shandite-type Co3Sn2S2, biaxial ε∥ = +0.5%, (0001) plane | PBEsol | largest local spin magnetic moment μ_spin: 0.349 Bohr magnetons [lab value: unstrained Co3Sn2S2 (rhombohedral shandite-type, kagome Co layers, R-3m): ordered moment 0.32 μB (single crystal, for Co, 2 K, bulk magnetization)]
CrSbO4 (space group Cmcm) | PBEsol (remark: not the ground state) | largest local spin magnetic moment μ_spin: 2.609 Bohr magnetons